Benchmark for FeOCl-type ZrNBr

Volume
- calculated, HSE06+D3: 20.67 Å³/atom
- calculated, rev-vdW-DF2: 21.63 Å³/atom
- calculated, PBE+D3(BJ): 21.38 Å³/atom
- calculated, HSE06 hybrid DFT: 23.95 Å³/atom
- calculated, rVV10: 21.79 Å³/atom
- calculated, r2SCAN+D3(BJ): 21.49 Å³/atom
- calculated, optB86b-vdW: 21.58 Å³/atom
- calculated, PET-OMAD-S+D3(BJ) (machine-learned potential): 20.11 Å³/atom
- calculated, r2SCAN meta-GGA: 22.44 Å³/atom
- calculated, DFT (PBE): 24.64 Å³/atom
- calculated, CHGNet 0.3.0+D3(BJ) (machine-learned potential): 21.5 Å³/atom
- calculated, vdW-DF2: 23.18 Å³/atom
- calculated, DFT-LDA: 20.48 Å³/atom
- calculated, r2SCAN+D4: 21.83 Å³/atom
- experiment: 21.37 Å³/atom (diffraction)